{"formula": "IrNi2Si6", "sg": "P-3m1", "xc": "PBEsol", "atomic volume [Å3/atom]": 14}
{"formula": "Ti2HfSiO8", "sg": "C2/m", "case": "+2% biaxial strain in the (001) plane", "xc": "PBE", "atomic volume [Å3/atom]": 11}
{"formula": "ordered In0.5Ga0.25Al0.25As", "sg": "Pmm2", "xc": "PBE", "atomic volume [Å3/atom]": 27}
{"formula": "Co4Ni3Cu", "sg": "Pmmm", "xc": "PBE", "atomic volume [Å3/atom]": 11}
{"formula": "MnAu", "sg": "Pm-3m", "xc": "PET-OMat-S (machine-learned potential)", "remark": "not the ground state", "atomic volume [Å3/atom]": 17}
{"formula": "WS3", "sg": "P4/ncc", "xc": "PBEsol", "atomic volume [Å3/atom]": 24}
{"formula": "Cd3F2Br4", "sg": "I4/mmm", "xc": "SevenNet-0 (machine-learned potential)", "atomic volume [Å3/atom]": 31}
{"formula": "CrTi2N3", "sg": "P-3m1", "case": "+4.5% uniaxial strain along [0001]", "xc": "SevenNet-0 (machine-learned potential)", "atomic volume [Å3/atom]": 10}
{"formula": "ordered Si0.5Ge0.5", "sg": "P63mc", "case": "-1.5% biaxial strain in the (0001) plane", "xc": "PBEsol", "atomic volume [Å3/atom]": 21}
{"formula": "Nb2Al3C4", "sg": "P63/mmc", "xc": "PBEsol", "atomic volume [Å3/atom]": 11}
{"formula": "RuScP", "sg": "P-62m", "xc": "PET-OMat-S (machine-learned potential)", "atomic volume [Å3/atom]": 15}
{"formula": "Fe5Co4Ni", "sg": "R-3m", "case": "+0.75% biaxial strain in the (0001) plane", "xc": "PBEsol", "atomic volume [Å3/atom]": 11}
{"formula": "PbVO3", "sg": "P4mm", "case": "spins ferromagnetic", "measured": "PbVO3 (P4mm): volume = 13.45 Å³/atom (90 K, diffraction)", "xc": "PBEsol", "atomic volume [Å3/atom]": 13}
{"formula": "ordered Sc0.5In0.5N", "sg": "P4/mmm", "case": "+0.5% uniaxial strain along [001]", "xc": "r2SCAN", "atomic volume [Å3/atom]": 12}
{"formula": "ordered Hf0.25Ti0.75O2", "sg": "P-4m2", "case": "-0.5% biaxial strain in the (100) plane", "xc": "SevenNet-0+D3(BJ) (machine-learned potential)", "atomic volume [Å3/atom]": 12}
{"formula": "ordered Mg0.5Zn0.5O", "sg": "R3m", "case": "+2% biaxial strain in the (0001) plane", "xc": "PBE", "atomic volume [Å3/atom]": 13}
{"formula": "nickel monoaluminide (NiAl)", "sg": "R-3m", "case": "-0.8% biaxial strain in the (0001) plane", "measured": "unstrained NiAl (Pm-3m): volume = 11.96 Å³/atom (diffraction)", "xc": "PET-OMat-S (machine-learned potential)", "atomic volume [Å3/atom]": 12}
{"formula": "Mg3FeAl9As5", "sg": "P-62m", "xc": "PBE", "atomic volume [Å3/atom]": 18}
{"formula": "NbNaO2S", "sg": "P4/mmm", "case": "at 10 GPa", "xc": "PBEsol", "atomic volume [Å3/atom]": 14}
{"formula": "ZrAl2PbO6", "sg": "P-3m1", "xc": "SevenNet-l3i5 (machine-learned potential)", "atomic volume [Å3/atom]": 13}
{"formula": "SnPb2SeTe2", "sg": "Imm2", "xc": "CHGNet 0.3.0 (machine-learned potential)", "atomic volume [Å3/atom]": 33}
{"formula": "Cu2NiCo2", "sg": "P3m1", "case": "+1.5% uniaxial strain along [0001]", "xc": "PBEsol", "atomic volume [Å3/atom]": 11}
{"formula": "germanium-I", "measured": "volume = 22.64 Å³/atom (298 K, diffraction)", "xc": "PET-OMAD-S (machine-learned potential)", "atomic volume [Å3/atom]": 23}
{"formula": "Sn5MgO6", "sg": "Cm", "case": "at 5 GPa", "xc": "PBE+D3(BJ)", "atomic volume [Å3/atom]": 16}
{"formula": "Hg6S2SeTe3", "sg": "Cm", "case": "-2% biaxial strain in the (001) plane", "xc": "MACE-MPA-0+D3(BJ) (machine-learned potential)", "atomic volume [Å3/atom]": 31}
{"formula": "ordered PbHf0.5Ti0.5S3", "sg": "Pmm2", "case": "at 4 GPa", "xc": "PBE", "atomic volume [Å3/atom]": 23}
{"formula": "ordered In0.875Ga0.125As0.125Sb0.875", "sg": "Cm", "xc": "PET-OMat-S (machine-learned potential)", "atomic volume [Å3/atom]": 35}
{"formula": "PtCo2Fe3", "sg": "P4/mmm", "case": "-1.5% biaxial strain in the (001) plane", "xc": "MACE-MPA-0 (machine-learned potential)", "atomic volume [Å3/atom]": 12}
{"formula": "MgNaP", "sg": "P63mc", "xc": "PET-MAD-S 1.6 (machine-learned potential)", "atomic volume [Å3/atom]": 25}
{"formula": "YAuAl", "sg": "F-43m", "xc": "PBE", "atomic volume [Å3/atom]": 24}
{"formula": "SnHfO4", "sg": "R-3m", "xc": "PBEsol", "atomic volume [Å3/atom]": 11}
{"formula": "Al8Te3Se3S2", "sg": "Pm", "xc": "PBE+D3(BJ)", "atomic volume [Å3/atom]": 26}